[GGA-PBE] nickel aluminum germanide (Ni7Al2Ge2) (space group No. 187): volume = 12.4 Å³ per atom
[GGA-PBEsol] hafnium zirconium titanium oxide (HfZr2TiO8) (space group No. 6), (001) plane strained biaxially by +1.2% (remark: doubtful): mean electron effective mass = 3.03 electron masses
[PBE+D4] Ga3AlN4 (space group R-3m), +0.75% biaxial strain in the (0001) plane: mean electron effective mass = 0.25 electron masses
[MACE-MPA-0 (machine-learned potential)] intermetallic Ag2CuAl (space group No. 123), pressure: 4 GPa: lowest optical phonon at the zone centre (negative if imaginary) = 92.23 cm⁻¹
[GGA-PBEsol] MgZn4O5 (space group I-4), +1% biaxial strain in the (001) plane: lattice constant a = 7.280 Å, lattice constant c = 4.488 Å, density = 5.108 g/cm³, mean distance to the nearest neighbour = 1.973 Å, shortest distance from Zn to its first shell of neighbours = 1.976 Å, longest distance from Zn to its first shell of neighbours = 1.982 Å
[AM05] Zr3Cl4F2, nanosheet (remark: doubtful): mean electron effective mass = 0.93 electron masses
[rigid-ion Morse (force field)] calcium zinc oxide (CaZnO2) (space group No. 115) (remark: doubtful: it relaxed to a cell whose proportions differ from the given one's by over 8%): lowest optical phonon at the zone centre (negative if imaginary) = 149.7 cm⁻¹
[GGA-PBE] NiAs-type aluminium arsenide (space group No. 194): density of states within about 0.2 eV of the Fermi level = 0.214 states/eV per atom, mean Fermi velocity = 6.509 10⁵ m/s, energy relative to the wurtzite structure = 240.1 meV/atom
[HSE] scandium gallium aluminum oxide (ScGa2AlO6) (space group No. 146), constrained to the ScIn2AlO6 lattice: calculated smallest direct gap = 3.824 eV
[r²SCAN] Ge8Se3Te5 (space group No. 8), (001) plane strained biaxially by -1.5%: volume = 25.9 Å³ per atom
[SevenNet-l3i5 (machine-learned potential)] BaSrHfZrO6 (space group No. 131): energy relative to the F-43m order = 1.081 meV/atom
[GGA-PBEsol] LaPt2GeSi (space group No. 25), (100) plane strained biaxially by +1.5%: longest distance from Si to its first shell of neighbours = 2.514 Å, strain normal to the (100) plane = -1.388 %
[GFN1-xTB (tight binding)] columbium (space group No. 229), (001) plane strained biaxially by +0.75%: volume = 19.2 Å³ per atom [expt.: unstrained Nb (Im-3m): volume = 18.56 Å³/atom (diffraction)]
[RPBE] BST 50/50 (space group No. 99), uniaxially strained by +2.4% along [100]: calculated smallest direct gap = 2.353 eV [expt.: BaSrTi2O6 (alloy, Pm-3m): smallest direct gap = 3.96 eV (film, optical transmittance)]
[mBJ] sodium zinc oxide (Na2Zn2O3) (space group No. 14), (100) plane strained biaxially by -2.4%: mean electron effective mass = 0.43 electron masses
[EAM (force field)] intermetallic NiAl7 (space group No. 65): shear modulus (Hill average) = 31.92 GPa, Young's modulus (Hill average) = 85.44 GPa
[PBE0] MgMnSeTe (space group Pmm2): largest spin moment on one atom = 4.464 μB
[GGA-PBE] α-sodium aluminum dioxide, uniaxially strained by -1% along [1-100]: energy relative to the unstrained cell = 0.946 meV/atom, uniaxial stress, positive in tension = -2.911 GPa
[GGA-PBEsol] elemental ruthenium (space group No. 225): density of states within about 0.2 eV of the Fermi level = 1.052 states/eV per atom, mean Fermi velocity = 6.926 10⁵ m/s, shear modulus (Hill average) = 199.6 GPa, Young's modulus (Hill average) = 501.5 GPa, elastic constant C11 = 516.9 GPa, elastic constant C12 = 256.0 GPa [expt.: Ru (P63/mmc): shear modulus = 172 GPa, Young's modulus = 422 GPa (annealed)]
[GGA-PBEsol] indium aluminum gallium nitride (In2AlGaN4) (space group No. 156), uniaxially strained by -1.6% along [11-20]: mean transverse strain = 0.429 %
[GGA-PBE] intermetallic W5Mo (space group No. 65) (remark: doubtful: the k-mesh, or the interpolation on it, may be too coarse): density of states within about 0.2 eV of the Fermi level = 0.496 states/eV per atom
[PBE+D3(BJ)] CdSbSe3 (space group No. 12): mean electron effective mass = 0.11 electron masses
[GGA-PBEsol] LaPd2Ge2 (space group I4/mmm): volume = 19.0 Å³ per atom
[PET-OMAD-S (machine-learned potential)] zinc-blende ZnS (space group No. 216): bulk modulus = 76 GPa [expt.: bulk modulus = 77.6 GPa (zincblende)]
[MACE-MPA-0 (machine-learned potential)] HfNb2TiC4 (space group C2/m): bulk modulus = 291 GPa
[GGA-PBE] scandium indium gallium nitride (ScIn2GaN4) (space group No. 156), pressure: 10 GPa: lattice constant a = 3.402 Å, lattice constant c = 10.96 Å, density = 6.051 g/cm³, mean distance to the nearest neighbour = 2.033 Å, shortest distance from Ga to its first shell of neighbours = 1.918 Å, longest distance from Ga to its first shell of neighbours = 2.035 Å
[GGA-PBE] SnSiO4 (space group P-3m1) (remark: doubtful): hole mass (harmonic mean over directions) = 2.416 m_e
[LDA] Ge3Ta5C5Sn3 (space group No. 156), pressure: 8 GPa: density of states within about 0.4 eV of the Fermi level = 0.525 states/eV per atom
[LDA] TaAs (space group P-6m2): formation energy = -0.63 eV per atom
[GGA-PBEsol] Zr3CN (space group No. 148), uniaxially strained by +0.8% along [0001]: volume = 14.6 Å³ per atom
[GGA-PBEsol] strontium iridium sulfide (Sr3Ir2S7) (space group No. 12): formation energy = -1.05 eV per atom
[rSCAN] intermetallic Fe3Ni2 (space group No. 69), (001) plane strained biaxially by -0.5%: density of states within about 0.2 eV of the Fermi level = 0.732 states/eV per atom, spin polarisation near the Fermi level = -63.37 %, largest spin moment on one atom = 2.745 μB [expt.: unstrained Fe0.6Ni0.4 (alloy, Fm-3m): ordered moment = 2.44 μB (polycrystal, for Fe, 298 K, disordered, neutron scattering)]